Computed values

According to r2SCAN+rVV10, Ba₃(O₂)₇ [Amm2] has a volume of 14.9 Å³ per atom.
At the r2SCAN+rVV10 level, Na10YSb9Te20 [C2/c] shows a volume of 30.9 Å³ per atom.
According to r²SCAN, Ag₂Au₈Al [C2/m] has a shear modulus of 23 GPa and a Young's modulus of 66 GPa.
At the r²SCAN level, NbV₂Re₆N₆ [P6₃/mmc] shows a density of 14.62 g/cm³, an energy above competing phases of 33 meV/atom, a cohesive energy of 6.57 eV/atom and a states at Fermi level of 0.24 per eV per atom.
At the r2SCAN+U level, FeTaO₄ [P2/c] shows a shear modulus of 89 GPa and a Young's modulus of 235 GPa.
At the revTPSS level, a Hᵢ center in Sc₄ZrN₄ [C2/m] shows a change of the cell's net moment with one H atom added of 0.00 μB.
According to r2SCAN+rVV10, K₃Hg₆Cd₂VS₁₂ [I222] has a volume of 26.3 Å³ per atom.
According to r²SCAN, TmNb3MoS8 [Cmcm] has a density of 5.14 g/cm³ and an energy above competing phases of -21 meV/atom.
According to r²SCAN, cubic pyrochlore Cd₂Nb₂O₇ has a volume of 12.7 Å³ per atom. As measured, it has a volume of 12.67 Å³/atom (diffraction).
At the r2SCAN+rVV10 level, OsSeS [P2₁3] shows a formation energy of -0.39 eV per atom.
At the HSEsol level, Sn2Ge5Si [I-4] shows a formation energy of 0.04 eV per atom.
At the GGA-PBEsol level, the (210) B2 RuAl surface [Pm3̄m] shows a work function of 4.45 eV.
According to r2SCAN+rVV10, Sn₁₂Ta₅Se₂₂ [P1] has a density of 6.97 g/cm³, an energy above competing phases of 13 meV/atom, a cohesive energy of 4.30 eV/atom and a states at Fermi level of 0.26 per eV per atom.
According to r²SCAN, La₂IrO₄ [I4/mmm] has a volume of 14.9 Å³ per atom.
According to r2SCAN+rVV10, Sr3IrO6 [P21/c] has a volume of 14.5 Å³ per atom.
According to r2SCAN+rVV10, NaAlSnP₂ [Pnma] has a density of 3.29 g/cm³, an energy above competing phases of 68 meV/atom and a cohesive energy of 3.55 eV/atom.
At the r²SCAN level, MoC [I4₁md] shows a formation energy of -0.14 eV per atom. As measured, MoC (phase not stated) has a formation enthalpy of -2 kcal/mol, or -0.0434 eV/atom (298 K).
According to r2SCAN+rVV10, CaMg₃Se₄ [P4/mmm] has a shear modulus of 43 GPa and a Young's modulus of 105 GPa.
At the r2SCAN+rVV10 level, CsPrTeBr₂ [Pnma] shows a volume of 38.8 Å³ per atom.
At the r2SCANh level, La₈Ta₆WSiO₃₂ [P1] shows a calculated least direct gap of 4.12 eV.
At the DD-r2SCANH with spin-orbit coupling level, Hg2CdZnS4 [Pmm2] shows an excess of the least direct gap over the band gap by DD-r2SCANH of 0.00 eV.
At the r2SCANh level, AlSn₂NbO₆ [R3] shows a calculated band gap of 2.63 eV.
At the r²SCAN level, Mo₂PS₂ [P6₃/mmc] shows a formation energy of -0.83 eV per atom.
At the r2SCAN+rVV10 level, the (001) surface of BaSrIr [P21/m] shows a surface energy of 0.33 J/m².